Computed values

[r2SCAN+rVV10] ordered Cd0.5Zn0.5Te (space group P3m1, No. 156): theoretical band gap = 1.29 eV
[HSE06@PBE] MoSSe (space group P63mc, No. 186): theoretical band gap = 1.12 eV; vs measured: MoSSe (P3m1): optical gap = 1.68 eV (film, 1 layer, photoluminescence)